Computed values

compound, symmetry, system, observed, method, remark, result
monoclinic Si2GeO6, C2, -, -, DFT (PBEsol), doubtful: two programs disagree under PBEsol, Poisson's ratio (Voigt–Reuss–Hill average) 0.143
trigonal Zr3NiCu2Al3, P31m, "neutral Cu self-interstitial (Cu_i), 27-atom supercell, elemental reference states", -, PET-MAD-S 1.6 (machine-learned potential), -, formation energy E_f 2.50 eV
tetragonal ordered Hf0.2Ti0.8C, I4/m, -, -, r2SCAN-L, -, calculated band gap 0.00 eV
half-Heusler HfRuSb, -, "(110) slab, thickness t = 4.4 Å", -, TM, -, density of states N(E) averaged over approximately EF ± 0.2 eV 1.153 states/eV per atom
orthorhombic NbWMo2Se8, Imm2, "neutral W-on-Se antisite (W_Se) (site 2 of 4), 24-atom supercell", -, rVV10, -, density of states N(E) averaged over approximately EF ± 0.4 eV 0.467 states/eV per atom
WCo2Ni, -, "(100) thin film, thickness ≈ 9 Å, indexed as {110} in the underlying tetragonal cell", -, optB86b-vdW, -, WF 5.00 eV
tetragonal In8Sn, I4/mmm, "(001) slab, thickness t = 10.0 Å", -, DFT (PBEsol), -, γ_surf 0.41 J m-2
KCr5S8, C2/m, "neutral K interstitial, 28-atom cell", -, DFT (PBEsol), not the ground state, total spin moment ms of the cell 29 μ_B; maximum atom-resolved spin moment 2.682 μ_B
tetragonal ScTiCu4In2, P4/mmm, "neutral vacancy on the Sc sublattice (V_Sc), 32-atom supercell, elemental reference states", -, DFT (PBEsol), -, formation energy E_f 2.64 eV
tetragonal Zr2PdSb3, P-4m2, "neutral vacancy on the Sb sublattice (V_Sb) (5-fold site), 24-atom supercell, elemental reference states", -, DFT-LDA, doubtful: it includes the strain energy of another functional's geometry, formation energy E_f 2.88 eV
monoclinic ordered Ba2HgAs0.5P1.5, Cm, -, -, DFT (PBEsol), doubtful: the gap is so narrow that the bands may be inverted, conduction-band effective mass 0.14 m0
BaMgF4, Cmcm, -, BaMgF4 (Cmc21): optical gap 9.5 eV (absorption onset from transmission and excitation spectra), HSE06 hybrid DFT, -, calculated widest gap in the density of states around EF 9.209 eV; calculated ε(lowest unoccupied) − ε(highest occupied) 9.209 eV
monoclinic Fe3Si4, C2/m, "(001) slab, thickness t = 8.9 Å", -, HSE06 hybrid DFT, -, calculated band gap 0.00 eV
orthorhombic FePd2SeS, Ima2, -, -, HSE06 hybrid DFT, -, density of states N(E) averaged over approximately EF ± 0.4 eV 0.257 states/eV per atom
monoclinic ZrTeS4, C2/m, "two-dimensional (2D) nanosheet, 2-layer stack", -, MS-B86bl, doubtful, conduction-band effective mass 0.48 m0
trigonal NbW4Mo, P3m1, "(11-20) slab, thickness t = 6.7 Å", -, r2SCAN meta-GGA, -, ⟨dNN⟩ 2.687 angstrom; z_max − z_min of the slab's atomic positions 4.657 angstrom; closest atom–atom distance 2.668 angstrom
Sc3Si5, P31m, "neutral Si-on-Sc antisite, 24-atom cell", -, DFT (PBEsol), "doubtful: the average over energy may be far from the value at the Fermi level itself, and can even change the other way", density of states N(E) averaged over approximately EF ± 0.4 eV 0.358 states/eV per atom
tetragonal ordered Zr2.5Ti0.5Si2, P4/m, -, -, r2SCAN meta-GGA, -, average volume per atom 18.2 Å³/atom
cubic MgZrPtPd, F-43m, "neutral Pd-on-Zr antisite (Pd_Zr), 32-atom supercell, elemental reference states", -, SevenNet-l3i5 (machine-learned potential), -, formation energy E_f 0.59 eV
L12 Ni3Sn, Pm-3m, "Rh-on-Sn substitution (Rh_Sn), sublattice concentration 1/8", -, PET-OMat-S (machine-learned potential), -, energy of substitution 1.33 eV
In2Ga2P3As, Fmm2, "neutral As vacancy, 32-atom cell", -, r2SCAN+D3(BJ), -, total spin moment ms of the cell 1 μ_B; maximum atom-resolved spin moment 0.104 μ_B
rhombohedral CdCl2, R-3m, "two-dimensional (2D) nanosheet, 3-layer stack", -, HSE06@PBE, -, electron affinity χ 3.90 eV
orthorhombic BaTeS3, Pnma, "(001) slab, thickness t = 16.5 Å", -, PET-MAD-S 1.6 (machine-learned potential), -, γ_surf 0.31 J m-2
monoclinic Bi5SbSe3Te6, Cm, -, -, PET-OMAD-S+D3(BJ) (machine-learned potential), -, B0 44 GPa